Formula, Space group, Case, Functional, Remark, Result, lab value
Cd4SnSe5, I4/mmm, -0.75% uniaxial strain along [110], DFT (PBEsol), -, average DOS within approximately ±0.2 eV of the Fermi level 0.175 states/eV per atom; elastic strain energy 0.487 meV/atom; uniaxial stress (tension positive) -0.763 GPa, -
Mn₃P, I4̄, -, r2SCAN meta-GGA, doubtful, volume per atom 12.9 Å3/atom, volume 12.13 Å³/atom (diffraction)
BaSrZn6In, P-3m1, P-3m1 order with 100% unlike pairs, vdW-DF3-opt1, doubtful: it includes the strain energy of another functional's geometry, formation enthalpy -0.23 eV atom⁻¹, -
ordered FeAl₁.₅Ga₀.₅, C2, -, DFT (PBEsol), -, minimum optical phonon frequency ω_min at the Γ point (imaginary modes negative) 111.8 cm⁻¹, -
WPt4, I4/m, "+2.4% biaxial strain in the (110) plane, other dimensions held", EAM (force field), -, elastic strain energy 23.16 meV/atom; mean biaxial stress (tension positive) 9.021 GPa, -
C₆Br₄O₆Ru₂, C2/m, +3.6% shear strain between [100] and [010], GAM, doubtful, m_h* (harmonic average over directions) 5.893 m₀, -
ordered AlP₀.₅As₀.₃₇₅Sb₀.₁₂₅, P3m1, -, MACE-MPA-0 (machine-learned potential), -, minimum optical phonon frequency ω_min at the Γ point (imaginary modes negative) 36.09 cm⁻¹, -
TaCoAg, Cmcm, +0.8% uniaxial strain along [010], PET-MAD-S 1.6 (machine-learned potential), -, volume per atom 15.0 Å3/atom, -
ZnHg₂Te₃, Cmc2₁, -, r2SCAN meta-GGA, -, volume per atom 33.0 Å3/atom, -
SnTi₃S₈, R3̄m, -, r²SCAN+D3(BJ), doubtful: the gap is so narrow that the bands may be crossed or inverted, theoretical energy gap 0.07 eV, -
Pb5BeS3Se3, P3m1, -, MS1, -, m_h* (harmonic average over directions) 1.040 m₀, -
Ca2ZnS3, P-3m1, -, DFT (PBEsol), -, theoretical energy gap 2.33 eV, -